First-principles data

Task: estimate the PET-OMat-S (machine-learned potential) result for cubic Al₃BAs₄ (space group P4̄3m).
Answer: atomic volume 21.0 Å^3/atom

Q: What does GFN1-xTB (tight binding) give for In4AsP2N (space group P-42m)?
A: The atomic volume is 24.3 Å^3/atom.

Task: estimate the GGA-PBEsol result for MgCdZnO3 (space group P21/m).
Answer: atomic volume 10.7 Å^3/atom

Q: What does GGA-PBEsol give for Pt (space group Fm-3m)?
A: The atomic volume is 15.0 Å^3/atom.
In experiments on Pt (Fm-3m), the volume is 15.09 Å³/atom (diffraction).

Task: estimate the GGA-PBE result for monoclinic Al₂PAs (space group Cm).
Answer: atomic volume 22.2 Å^3/atom

Task: estimate the MACE-MPA-0 (machine-learned potential) result for monoclinic InGa₃Al₂As₂Sb₄ (space group Cm).
Answer: atomic volume 28.7 Å^3/atom

Q: What does DFT-LDA give for orthorhombic Nb₂S₅ (space group Pmmn)?
A: The atomic volume is 24.4 Å^3/atom.

Q: What does rev-vdW-DF2 give for trigonal ScGe₂SbS₅ (space group P3m1)?
A: The atomic volume is 21.4 Å^3/atom.

Q: What does PET-OMat-S (machine-learned potential) give for rhombohedral Lu₂Zn₁₇ (space group R3̄m)?
A: The atomic volume is 15.9 Å^3/atom.
Experimentally, it has a volume of 15.85 Å³/atom (diffraction).

Task: estimate the GGA-PBEsol result for tetragonal PtAl₄ (space group I4/m).
Answer: atomic volume 15.2 Å^3/atom

Task: estimate the PET-OMAD-S (machine-learned potential) result for tetragonal Ti₂AgCu (space group P4mm).
Answer: atomic volume 15.1 Å^3/atom

Task: estimate the PBE+D3(BJ) result for WSTe (space group P-3m1).
Answer: atomic volume 20.7 Å^3/atom